When unstrained MgO4S (Cmcm) is measured, the volume is 11.03 Å³/atom (300 K, diffraction). Calculations on MgO4S in Cmcm (-1% biaxial strain in the (001) plane) with PBEsol yield a mean atomic volume of 10.9 A^3/atom.